Calculated properties

Formula, Symmetry, Case, Functional, Remark, Result, lab value
ZnLaScO4, I4mm, -, HSE06, -, calculated E_gap 2.07 eV, -
trigonal GdK3O8V2, P-3m1, -, PBE+U, -, highest spin moment of any atom 6.830 Bohr magnetons, -
cubic AlSiTa6, Pm-3, -, SevenNet-l3i5 (machine-learned potential), -, longitudinal acoustic velocity (polycrystalline average) 4.402 km s⁻¹; polycrystalline shear wave velocity 2.231 km s⁻¹; elastic Debye temperature θD 288.7 K, -
orthorhombic HfO4S4W3, Cmmm, -, PBE, -, lattice parameter along the a axis 6.986 Å; cell parameter along the b axis 8.566 Å; c-axis lattice parameter 6.108 Å; D_calc 8.379 g cm⁻³; avg. NN distance rNN 2.169 Å, -
Na2PtO2, Immm, "+1.5% uniaxial strain along [001], other dimensions held", PBE, without LO-TO splitting, top zone-centre optical mode 522 cm^-1, -
C11b NbSi2, -, -, r²SCAN, -, mean atomic volume 14.7 Å³/atom, NbSi2 (P6222): volume 14.60 Å³/atom (diffraction)
hexagonal CPTiW, P-6m2, +1% strain applied along the [0001] axis, PBE, -, average strain perpendicular to the loading direction -0.359 %, -
WNbO4, Cmmm, -, revPBE, -, mean atomic volume 11.8 Å³/atom, -
wurtzite BeTe, P63mc, -3.6% biaxial strain in the (0001) plane, LDA, -, mean atomic volume 20.2 Å³/atom, -
Gd6Pd7Au, R-3, -, PBE+U, -, mean atomic volume 21.9 Å³/atom, -
SiGe, Pmma, +5.4% shear strain between [010] and [100], B3PW91, -, calculated E_gap 1.11 eV, "Si0.5Ge0.5 (alloy, amorphous): optical gap 1.45 eV (film, hydrogenated a-Si,Ge:H, about 50 at.% Ge, glow discharge, Tauc plot)"
Na7GdIn4, C2221, -, PBE+U, -, mean atomic volume 30.1 Å³/atom, -